Simulation summary

Compound	Symmetry	System	Theory	Remark	Result	observed
N6 Nb4 Ta1 Zr1	P-6m2	-	r²SCAN	-	resistivity from phonons at 300 K (in the basal plane) 28.68 μΩ cm; resistivity from phonons at 300 K (along c) 43.19 μΩ cm; electron-phonon coupling constant λ 0.237; electrons' mean free path at 300 K 9.760 nm	-
In3 Ir2 Mg3 Ru1	P-62m	-	r2SCAN+SOC	-	volume 17.5 Å³ per atom	-
BaCu4Sb2	Cmmm	-	HSE	-	formation energy -0.35 eV per atom	-
Br6 Cd1 Ge1	R-3	-	r²SCAN	-	density 4.868 g/cm³; mean distance to the nearest neighbour 2.546 Å; lattice constant a 6.604 Å; lattice constant c 18.00 Å; mean distance from the Ge site to its 6 nearest neighbours 2.509 Å	-
LuAgSSe	R-3m	+1.5% biaxial strain in the (11-20) plane	PET-MAD-S 1.6 (machine-learned potential)	-	volume 22.6 Å³ per atom	-
In2Al2N3As	Cmm2	at 1.5 GPa	GGA-PBEsol	-	volume 15.2 Å³ per atom	-
Cd3 Se2 Te1	P3m1	-	PBEsol+U+D4	without LO-TO splitting	highest zone-center phonon 194 cm⁻¹	-
B1 Ga1 Li2 S4	I-4	-	HSE	-	formation energy -1.01 eV per atom	-
Mo2 N1	R-3m	at 4 GPa	DFT-LDA	-	volume 11.4 Å³ per atom	Mo2 N1 (I41/amd) at ambient pressure: volume = 11.76 Å³/atom (diffraction)
Pb3 S1 Te3 Zn1	R3m	-	GW (G0W0 from HSE06)	-	calculated smallest direct gap 1.729 eV	-
C1 N3 Nb2 Ta2	P3m1	-	optPBE-vdW	-	density of states within about 0.2 eV of the Fermi level 0.532 states/eV per atom	-
Bi2 Mg1 Sn2	Cmc21	-	MACE-MPA-0 (machine-learned potential)	-	bulk modulus 30 GPa	-
As1 In6 P4 Sb1	Cm	-	SCAN	-	calculated band gap 0.00 eV	-
O9 Sn1 Sr3 Ti2	P-3m1	-3.6% uniaxial strain along [11-20]	DD-RSH-CAM	-	calculated band gap 5.44 eV	-
Ba1 Cl5 La1	C2/c	-	DD-r2SCANH+SOC	-	calculated band gap 6.95 eV	-
O1 Sc2 Zn1	R3m	-	GGA-PBEsol	-	elastic Debye temperature 325.3 K	-